DFT results

| Compound | Symmetry | Case | Functional | Remark | Electron affinity [eV] | measured |
|---|---|---|---|---|---|---|
| GeSi3(11-20) surface | R3m | hydrogen-terminated film, 9.7 Å thick | PBEsol | - | 3.7 | - |
| antifluorite potassium sulfide(111) surface | - | d_slab = 4.2 Å | r2SCAN | - | 0.9 | - |
| MgZnCl4 | C2/m | sheet, 2 monolayers | PBE+D3(BJ) | - | 3.4 | - |
| TeCrO6 | Pm | sheet, 2 layers | PBE+D3(BJ) | doubtful | 6.8 | - |
| HfSn2SSe5 | Cm | sheet, 2 monolayers | PBE+D3(BJ) | doubtful | 5.5 | - |
| beta-germanium nitride(0001) surface | - | d_slab = 6.2 Å | HSE06@PBE | - | 4.9 | - |
| Pb3STe2(100) surface | I4/mmm | d_slab = 4.5 Å | LDA | - | 3.8 | - |
| Pt2SSe3 | - | sheet | PBEsol | doubtful | 4.6 | - |
| Ga2Al2GeO8(001) surface | C2/m | d_slab = 7.6 Å | r2SCAN+D3(BJ) | - | 5.0 | - |
| PbSnSSe(11-20) surface | R3m | d_slab = 4.3 Å | PBE | - | 3.3 | - |
| hexagonal molybdenum ditelluride | - | sheet, 4 monolayers | LDA | - | 4.2 | MoTe2 (P63/mmc): electron affinity 4.14 eV (film, 5.6 nm, UPS valence edge combined with the Tauc gap) |
| BiSb3Se3Te3 | Cm | sheet, 2 monolayers | PBE0@PBE | - | 4.3 | - |